Calculated properties

AgCu₃Ni₂ (No. 191); r2SCAN; DOS near EF (about ±0.2 eV): 0.578 states/eV per atom
Cu₃Pt₂ (No. 12); LDA; formation energy: -0.10 eV/atom
AuCa₂Mg (No. 123); LDA; volume: 24.0 Å^3/atom
B₄MnZr₂ (No. 71); HSE06 (remark: doubtful); polycrystalline shear wave velocity: 4.714 km s⁻¹; θD from the mean sound velocity: 688.0 K
AsCs₂Mg₂P (No. 99); LDA; theoretical smallest valence-to-conduction band gap at the same k-point: 1.247 eV
PdSb2 (Pnnm), -2.4% uniaxial strain along [010]; PET-OMAD-S (machine-learned potential); volume: 23.2 Å^3/atom [observed: unstrained PdSb2 (Pa-3): volume = 22.45 Å³/atom (diffraction)]
Y2IrSi (Amm2), +2% uniaxial strain along [001], other dimensions held; PBEsol; DOS near EF (about ±0.2 eV): 0.707 states/eV per atom; mean Fermi velocity ⟨vF⟩: 3.013 10⁵ m/s; strain energy Es: 3.660 meV/atom; tension-positive uniaxial stress: 2.676 GPa
Br₃NY₂ (No. 12); LDA; theoretical band gap: 1.72 eV
Hf3TiO8 (C2/m); PBEsol; static dielectric constant κ: 80.4
Au₃RhTa₄ (No. 139); PBEsol; DOS near EF (about ±0.4 eV): 0.662 states/eV per atom; VRH shear modulus G: 96.04 GPa; polycrystalline Young's modulus (Hill): 252.9 GPa; ω_max(Γ) of the simulation cell: 198.2 1/cm; E_mix (ref. TaRh and TaAu, both P4/mmm): -5.634 meV/atom; Poisson's ratio νH in the Hill approximation: 0.317
CoGa₂Nb (No. 123); r2SCAN; wavenumber of the lowest-lying optical phonon at the Brillouin zone centre (negative if imaginary): 114.1 1/cm
Au₃NbSe₄ (No. 215); r2SCAN; volume: 27.8 Å^3/atom
CdNi₂Zr (No. 123); HSE06; theoretical band gap: 0.00 eV
AgCuSn₂ (No. 123); PET-MAD-S 1.6 (machine-learned potential); second-order elastic constant C11: 99.50 GPa; second-order elastic constant C12: 52.63 GPa; second-order elastic constant C13: 54.89 GPa; second-order elastic constant C33: 99.00 GPa; second-order elastic constant C44: -5.88 GPa
NiPd₂ (No. 139), uniaxial ε_[001] = +3%, ε⊥ = 0; BLYP; DOS near EF (about ±0.2 eV): 1.479 states/eV per atom; mean Fermi velocity ⟨vF⟩: 2.819 10⁵ m/s; near-EF spin polarization: -70.91 %; maximum spin magnetic moment on a single atom: 0.838 Bohr magnetons
B5N4P (I-4); r2SCAN (remark: without LO-TO splitting); highest phonon wavenumber at q = 0 (without LO–TO splitting): 1075 1/cm
BaIO₆Rh (No. 149); r2SCAN (remark: doubtful); CBM effective mass: 1.25 m_0
Bi₂SeTe₂ (No. 12); LDA; volume: 31.2 Å^3/atom
Al₃In₄P₇ (No. 160); PBEsol (remark: doubtful); ε∞ (isotropic average): 9.725; static refractive index n(0) averaged over directions: 3.119
Ca₂N₂Pt (No. 139); HSE06 (remark: doubtful: it includes the strain energy of another functional's geometry); formation energy: -0.57 eV/atom
Co₄GaMoRh₂ (No. 123); HSE06 (remark: doubtful: the reference from which the result counts may be unsound); formation energy: 0.23 eV/atom
CaSn2S3 (I4/mmm); PBEsol; formation energy: -1.04 eV/atom
Al₄As₄GaInP₂ (No. 8); HISS+SOC; volume: 22.6 Å^3/atom
GeK₄P₄Si (No. 23), uniaxial ε_[001] = +2%, ε⊥ = 0; r2SCAN; static dielectric constant κ: 9.6
ordered Mg₀.₇₅Zn₀.₂₅Se (No. 166), at p = 2.5 GPa; PBEsol; theoretical smallest valence-to-conduction band gap at the same k-point: 1.284 eV
Al₄MoNb₇ (No. 139); r2SCAN (remark: without LO-TO splitting); highest phonon wavenumber at q = 0 (without LO–TO splitting): 321 1/cm
ordered Ge₀.₄₃₇₅Si₀.₅₆₂₅ (No. 160); PET-OMAD-S (machine-learned potential); volume: 21.1 Å^3/atom
C₄HfSn₂Ti (No. 156); DD-RSH-CAM+SOC; theoretical band gap: 1.71 eV
Ga₄InMgS₈ (No. 216), -1% axial strain in the [111] direction; CHGNet 0.3.0 (machine-learned potential) (remark: without LO-TO splitting); highest phonon wavenumber at q = 0 (without LO–TO splitting): 327 1/cm
Ni3S (Cmcm); MN12-SX; theoretical band gap: 0.00 eV
Pb₄SSe₂Te (No. 123), under biaxial strain of -0.5% in the (001) plane; GFN1-xTB (tight binding); strain energy Es: 1.255 meV/atom; average in-plane stress (tensile positive): -1.507 GPa
InSiTi (No. 63); HSE12; volume: 17.1 Å^3/atom